First-principles data

* In₃RhCa₂ in R3̄m, no. 166, neutral In-on-Rh antisite (In(Rh)), periodic cell with 24 atoms: r²SCAN+SOC density of states within about 0.4 eV of the Fermi energy 0.449 states/eV per atom
* In₅Co in I4/mcm, no. 140: WC calculated energy gap 0.0 eV
* cubic BAs, Cu-on-B substitution, 1 of 27 replaced: r2SCAN a-axis length 4.808 Å, ⟨d_NN⟩ (dopant site, 4-fold coordination) 2.227 Å, relative variation of the volume per atom 1.491 %
* V₃P in Pm3̄n, no. 223, Cl atom occupying a P lattice site (Cl(P)), substituted fraction x = 1/8: LDA (remark: doubtful: it includes the strain energy of another functional's geometry) substitutional energy 3.3 eV
* Ga₂CaSiN₄ in I4̄2m, no. 121: r²SCAN+rVV10 electron effective mass m* 0.24 m_0
* (001) Cu₇Ag₂ surface in Immm, no. 71, slab thickness = 12.5 Å: r²SCAN+D4 electron work function 4.2 eV
* Fe₂HfGe in Fm3̄m, no. 225: HSE06 calculated maximum gap around the Fermi energy 1.721 eV, calculated ε(lowest unoccupied) − ε(highest occupied) 1.721 eV
* Pt₂IrCr in P4/mmm, no. 123: PBEsol+DMFT largest screened d-shell local moment in the paramagnetic phase 2.510 μ_B, instantaneous d-shell moment (maximum over sites) 3.065 μ_B
* Al₂Ti₆N in P3̄m1, no. 164, neutral Ti-on-Al antisite (Ti(Al)), 27-atom supercell, elemental reference states: optB88-vdW (remark: doubtful: it includes the strain energy of another functional's geometry) ΔE_f 1.4 eV
* Ga₂InY₅ in Fmmm, no. 69, Tl atom occupying an In lattice site (Tl(In)), substituted fraction x = 1/4: PBEsol substitutional energy 0.1 eV
* Ni5AsTe2 in I4/mmm: optB88-vdW density of states within about 0.2 eV of the Fermi energy 0.727 states/eV per atom
* (110) Cr₂MoNbC₂ surface in P4mm, no. 99, slab thickness = 6.5 Å: r2SCAN density of states within about 0.2 eV of the Fermi energy 0.641 states/eV per atom
* AuK₂Cs₃As₂, (112̄0)-oriented film, thickness ≈ 9 Å, indices referred to the ordered cell: HSE06 calculated energy gap 0.5 eV
* (010) Mo₃Ti surface in Cmmm, no. 65, slab thickness = 11.2 Å: r2SCAN density of states within about 0.2 eV of the Fermi energy 0.996 states/eV per atom
* Fe3Ni in R-3m, (0001) surface, 5.7 Å film: HISS magnetic moment 2.5 μB per atom
* NbLiO₂ in P6₃/mmc, no. 194, Zn atom occupying a Li lattice site (Zn(Li)), substituted fraction x = 1/8: HSE06 (remark: doubtful: it includes the strain energy of another functional's geometry) substitutional energy 4.9 eV
* Cr in Im3̄m, no. 229: PBEsol density of states within about 0.4 eV of the Fermi energy 0.781 states/eV per atom
* AgZrMg, (110)-oriented film, thickness ≈ 12 Å, indices referred to the ordered cell: HSE06 electron work function 4.0 eV
* HfSnGe₂O₇ in C2, no. 5: PBEsol calculated maximum gap around the Fermi energy 2.833 eV, calculated ε(lowest unoccupied) − ε(highest occupied) 2.833 eV
* PdFe₂Ti₃, (110)-oriented film, thickness ≈ 8 Å, indices referred to the ordered cell: HSE06 electron work function 4.4 eV
* Bi2Se3O10 in C2/c, Au substituting for Se (4-fold site), 1 in 6: HSE06 calculated maximum gap around the Fermi energy 1.987 eV, calculated ε(lowest unoccupied) − ε(highest occupied) 0.819 eV, cell spin magnetic moment 3 μ_B, largest local magnetic moment (spin contribution) 0.569 μ_B
* Li2SnGeS4 in Cm: HSE06 calculated maximum gap around the Fermi energy 2.682 eV, calculated ε(lowest unoccupied) − ε(highest occupied) 2.682 eV
* GaZn₃Sr in I4mm, no. 107, neutral vacancy on the Sr sublattice (V(Sr)), 25-atom supercell, elemental reference states: r2SCAN ΔE_f 3.3 eV
* La₆As₂SeS₃ in C2/m, no. 12, neutral vacancy on the La sublattice (V(La)) (next to 2 As, 3 S and 1 Se), periodic cell with 36 atoms: WC density of states within about 0.4 eV of the Fermi energy 0.390 states/eV per atom
* half-Heusler MnNiSb in F4̄3m, no. 216: MACE-MPA-0 (machine-learned potential) volume per atom 17 Å3/atom; vs expt.: volume 17.35 Å³/atom (diffraction)
* In₄CuAu in P4/mmm, no. 123, neutral vacancy on the Cu sublattice (V(Cu)), 24-atom supercell, elemental reference states: r2SCAN (remark: doubtful) ΔE_f 0.6 eV
* MgCaSr₁₄ in P4/mmm, no. 123: r²SCAN+SOC density of states within about 0.4 eV of the Fermi energy 1.194 states/eV per atom
* CoRhSrSi₂ in I4̄m2, no. 119, Sn atom occupying a Si lattice site (Sn(Si)), substituted fraction x = 1/10: r2SCAN a-axis length 4.050 Å, lattice parameter c 10.86 Å, ⟨d_NN⟩ (dopant site, 4-fold coordination) 2.560 Å, relative variation of the volume per atom 3.140 %
* Zn₄Cd₂S₃Te₃ in P3m1, no. 156, neutral vacancy on the S sublattice (V(S)) (next to 1 Cd and 3 Zn), 48-atom supercell, elemental reference states: PBEsol ΔE_f 2.8 eV
* Ba2SnTe3 in P-3m1, (11-20) surface, 11.9 Å film: HSE06 IP 4.1 eV
* InCrO3 in Pnma, (100) surface, 10.7 Å film: PBEsol+DMFT (remark: not the ground state) calculated energy gap 1.6 eV
* stannite SnHgCu₂Te₄, Si atom occupying a Cu lattice site (Si(Cu)), substituted fraction x = 1/8: PBEsol (remark: doubtful) substitutional energy 1.9 eV